Simulation summary

monoclinic ZrSnSe$_4$ in C2/m, no. 12 / r2SCAN+D3(BJ) / unit-cell parameter a: 13.90 Å / unit-cell parameter b: 3.794 Å / c lattice constant: 6.688 Å / theoretical density: 5.572 g cm⁻³ / average nearest-neighbour interatomic distance: 2.691 Å / conventional unit cell angle β: 117.4 deg
tetragonal Hf$_4$TiN$_4$ in I4/m, no. 87 / r2SCAN / unit-cell parameter a: 6.995 Å / c lattice constant: 4.546 Å / theoretical density: 12.21 g cm⁻³ / average nearest-neighbour interatomic distance: 2.168 Å / smallest interatomic separation: 2.164 Å
monoclinic Nb$_2$W$_2$S$_5$Se$_3$ in Pm, no. 6, tellurium-on-selenium substitution ($\mathrm{Te_{Se}}$) (site 1 of 3), 1 in every 6 substituted / r2SCAN+D3(BJ) / unit-cell parameter a: 5.746 Å / unit-cell parameter b: 3.312 Å / c lattice constant: 12.67 Å / mean dopant–neighbour distance over the 3 closest atoms: 2.747 Å / volume change per atom: 2.216 %
Cu3Al in Pmmn, Na substituting for Al, 25% Na / r2SCAN / unit-cell parameter a: 4.242 Å / unit-cell parameter b: 5.207 Å / c lattice constant: 4.495 Å / mean dopant–neighbour distance over the 12 closest atoms: 2.667 Å / volume change per atom: 3.069 %
LuMnO3 in Pnma / r2SCAN / unit-cell parameter a: 5.762 Å / unit-cell parameter b: 7.310 Å / c lattice constant: 5.194 Å [experiment: a = 5.785, b = 7.282, c = 5.19 Å (8 K, neutron powder diffraction, on the paper's own axes)]
monoclinic LiYW$_2$O$_8$ in P2/c, no. 13, mercury-on-lithium substitution ($\mathrm{Hg_{Li}}$), 1 in every 4 substituted / r2SCAN / unit-cell parameter a: 5.053 Å / unit-cell parameter b: 5.884 Å / c lattice constant: 11.02 Å / mean dopant–neighbour distance over the 4 closest atoms: 2.379 Å / volume change per atom: 2.303 %
stannite-type Cu$_2$HgSnS$_4$, lead-on-mercury substitution ($\mathrm{Pb_{Hg}}$), 1 in every 4 substituted / r2SCAN / unit-cell parameter a: 5.664 Å / c lattice constant: 10.85 Å / mean dopant–neighbour distance over the 4 closest atoms: 2.787 Å / volume change per atom: 1.970 %
tetragonal BiSeO in I4/mmm, no. 139, arsenic-on-selenium substitution ($\mathrm{As_{Se}}$), 1 in every 10 substituted / r2SCAN / unit-cell parameter a: 3.989 Å / c lattice constant: 15.61 Å / average distance from the dopant site to its nearest neighbor: 2.319 Å / volume change per atom: 0.158 %
GaAlS3 in Cmc21 / HSE06+D3 / unit-cell parameter a: 3.591 Å / unit-cell parameter b: 18.75 Å / c lattice constant: 5.856 Å / theoretical density: 3.248 g cm⁻³ / average nearest-neighbour interatomic distance: 2.275 Å / average layer-to-layer distance: 9.377 Å
monoclinic CsNbP$_2$O$_8$ in C2/m, no. 12 / r2SCAN / unit-cell parameter a: 8.737 Å / unit-cell parameter b: 5.260 Å / c lattice constant: 8.865 Å
monoclinic Ag$_2$In$_2$SiSe$_6$ in Cc, no. 9, titanium-on-indium substitution ($\mathrm{Ti_{In}}$) (site 1 of 2), 1 in every 8 substituted / r2SCAN / unit-cell parameter a: 12.72 Å / unit-cell parameter b: 7.507 Å / c lattice constant: 12.80 Å / mean dopant–neighbour distance over the 4 closest atoms: 2.532 Å / volume change per atom: -0.875 %
MnBiVO5 in P1, Cr substituting for Mn, 1 in 4 / HSE06 / unit-cell parameter a: 5.327 Å / unit-cell parameter b: 6.909 Å / c lattice constant: 7.010 Å / mean dopant–neighbour distance over the 6 closest atoms: 2.003 Å / volume change per atom: -2.248 %
cubic Mg$_2$Sc$_6$C in Fm$\bar{3}$m, no. 225, boron-on-carbon substitution ($\mathrm{B_{C}}$), 1 in every 4 substituted / r2SCAN / unit-cell parameter a: 9.276 Å / mean dopant–neighbour distance over the 6 closest atoms: 2.316 Å / volume change per atom: 1.161 %
monoclinic CdHg$_2$Se$_2$Te in Cm, no. 8, bromine-on-tellurium substitution ($\mathrm{Br_{Te}}$), 1 in every 6 substituted / r2SCAN / unit-cell parameter a: 7.767 Å / unit-cell parameter b: 13.43 Å / c lattice constant: 7.274 Å / mean dopant–neighbour distance over the 4 closest atoms: 3.071 Å / volume change per atom: 0.967 %
SrUO4 in R-3m / r2SCAN / unit-cell parameter a: 3.921 Å / c lattice constant: 18.55 Å / theoretical density: 7.858 g cm⁻³ / average nearest-neighbour interatomic distance: 2.178 Å / avg. distance from Sr to its 8 NNs: 2.545 Å [experiment: a = 3.99, c = 18.37 Å]
monoclinic Ga$_2$Al$_3$P$_3$Sb$_2$ in Cm, no. 8, magnesium-on-gallium substitution ($\mathrm{Mg_{Ga}}$) (site 1 of 2), 1 in every 6 substituted / r2SCAN / unit-cell parameter a: 13.56 Å / unit-cell parameter b: 4.008 Å / c lattice constant: 10.02 Å / mean dopant–neighbour distance over the 4 closest atoms: 2.575 Å / volume change per atom: 0.873 %
In3Al2PAs4 in Imm2, Si substituting for As (site 4 of 4), 1 in 20 / r2SCAN / unit-cell parameter a: 4.131 Å / unit-cell parameter b: 4.163 Å / c lattice constant: 29.65 Å / mean dopant–neighbour distance over the 4 closest atoms: 2.551 Å / volume change per atom: -0.069 %
tetragonal GdTl$_9$Te$_6$ in I4/m, no. 87, mercury-on-thallium substitution ($\mathrm{Hg_{Tl}}$) (9-fold site), 1 in every 18 substituted / PBEsol / unit-cell parameter a: 8.731 Å / c lattice constant: 13.04 Å / mean dopant–neighbour distance over the 9 closest atoms: 3.417 Å / volume change per atom: -1.070 %
Sc3GaN4 in Pmmm, Zr substituting for Sc (site 3 of 4), 8.33% Zr / r2SCAN / unit-cell parameter a: 3.138 Å / unit-cell parameter b: 4.474 Å / c lattice constant: 12.54 Å / mean dopant–neighbour distance over the 6 closest atoms: 2.214 Å / volume change per atom: 0.501 %
cubic InTe in Fm$\bar{3}$m, no. 225, lutetium-on-indium substitution ($\mathrm{Lu_{In}}$), 1 in every 16 substituted / r2SCAN / unit-cell parameter a: 6.251 Å / mean dopant–neighbour distance over the 6 closest atoms: 3.036 Å / volume change per atom: 1.087 %
Co6SiGe2 in P-62m / r2SCAN / unit-cell parameter a: 6.600 Å / c lattice constant: 2.710 Å
TaTe$_2$, bismuth-on-tantalum substitution ($\mathrm{Bi_{Ta}}$) in a sheet, 1 in every 12 substituted / r2SCAN / unit-cell parameter a: 3.752 Å / separation of the outermost nuclei along the surface normal: 3.876 Å / mean dopant–neighbour distance over the 6 closest atoms: 3.093 Å / change in the in-plane area per atom: 2.320 %
tetragonal SrNbO$_3$ / r2SCAN / unit-cell parameter a: 5.683 Å / c lattice constant: 8.109 Å
hexagonal SrPd$_2$Ga in P6$_3$/mmc, no. 194 / r2SCAN / unit-cell parameter a: 4.376 Å / c lattice constant: 10.53 Å / theoretical density: 7.041 g cm⁻³ / average nearest-neighbour interatomic distance: 2.728 Å / smallest interatomic separation: 2.582 Å